Computed values

monoclinic ordered Cd0.75Hg0.25Se0.5S0.25Te0.25 (No. 8) by Stillinger-Weber (force field) => average volume per atom 28.4 Å3/atom
orthorhombic aluminum orthoniobate (No. 65) by DFT-PBEsol => average volume per atom 10.3 Å3/atom
rhombohedral Ti5Si (No. 155) by WC => average volume per atom 15.8 Å3/atom
tetragonal ordered Cs0.5Rb0.5LiTe (No. 99) by AM05 => average volume per atom 33.9 Å3/atom
In4PAs2Sb (P-4m2) by WC => average volume per atom 29.4 Å3/atom
Ba2MgCdZn2Se6 (C2/m), -1.6% biaxial strain in the (010) plane by DFT-r2SCAN => average volume per atom 25.4 Å3/atom
tetragonal Ir5Pt3 (No. 123) by vdW-DF3-opt2 => average volume per atom 14.7 Å3/atom
BaBi (P-62m) by DFT-r2SCAN => average volume per atom 46.0 Å3/atom
orthorhombic ZrCu2 (No. 63) by DFT-r2SCAN => average volume per atom 15.5 Å3/atom
CsN2 (I4/mmm) by WC => average volume per atom 24.1 Å3/atom
tiemannite (mercury(II) selenide), (110) plane strained biaxially by +2% by PET-OMat-S (machine-learned potential) => average volume per atom 31.6 Å3/atom [observed: unstrained HgSe (F-43m): volume = 27.98 Å³/atom (diffraction)]
tetragonal Ru2Ir3Ag (No. 123) by DFT (LDA) => average volume per atom 14.0 Å3/atom
trigonal Fe2Zn2Ge (No. 164) by DFT-HSE06 => average volume per atom 15.5 Å3/atom
hexagonal LaPdSi (No. 187), uniaxial [1-100] strain of +1.2% by DFT-PBEsol => average volume per atom 21.8 Å3/atom
monoclinic yttrium pentaphosphide (No. 11), uniaxial [010] strain of +0.8% by DFT-HSE06 => average volume per atom 20.3 Å3/atom
monoclinic Zn5NiO6 (No. 12) by r²SCAN+rVV10 => average volume per atom 9.5 Å3/atom
calcium dicarbide-III (No. 12) by DFT-r2SCAN => average volume per atom 16.2 Å3/atom [observed: CaC2 (P-1): volume = 16.32 Å³/atom (diffraction)]
rhombohedral CsInO2 (No. 160) by DFT-PBEsol => average volume per atom 16.8 Å3/atom
orthorhombic NiMgGa (No. 38) by r²SCAN+rVV10 => average volume per atom 16.1 Å3/atom
cubic Na2PdH6 (No. 225), uniaxial [001] strain of +1% by MS0 => average volume per atom 10.5 Å3/atom
BaSrLaHfO6 (Cm) by DFT-HSE06 => average volume per atom 16.2 Å3/atom
monoclinic Sc3Tl2InTe6 (No. 12) by PET-OMat-S (machine-learned potential) => average volume per atom 31.9 Å3/atom
monoclinic ordered LiAlTe1.5Se0.5 (No. 5) by DFT-r2SCAN => average volume per atom 28.3 Å3/atom
orthorhombic FrCs3CuBr3 (No. 38) by vdW-DF2 => average volume per atom 52.0 Å3/atom
LaAgMo2O8 (I-4), at 5 GPa by DFT-PBEsol => average volume per atom 12.9 Å3/atom
BiO2 (C2/c) by DFT-HSE06 => average volume per atom 14.5 Å3/atom [observed: volume = 13.98 Å³/atom (diffraction)]
monoclinic HfPtSe2Te2 (No. 12) by r²SCAN+rVV10 => average volume per atom 25.4 Å3/atom
triclinic HfZrTiTeS5 (No. 1) by r²SCAN+D3(BJ) => average volume per atom 23.3 Å3/atom
ScVO4 (P2/c) by DFT-r2SCAN => average volume per atom 10.2 Å3/atom [observed: ScVO4 (I41/amd): volume = 11.79 Å³/atom (296 K, diffraction)]
orthorhombic OsB2 (Pmmn), at 6 GPa by rMS-RPBEl => average volume per atom 9.0 Å3/atom [observed: OsB2 (Pmmn) at ambient pressure: volume = 9.18 Å³/atom (diffraction)]
trigonal ordered PbHg0.5Zn1.5Te3 (No. 156) by DFT-HSE06 => average volume per atom 35.2 Å3/atom
monoclinic ScSb3Se4Te2 (No. 6) by rVV10 => average volume per atom 29.4 Å3/atom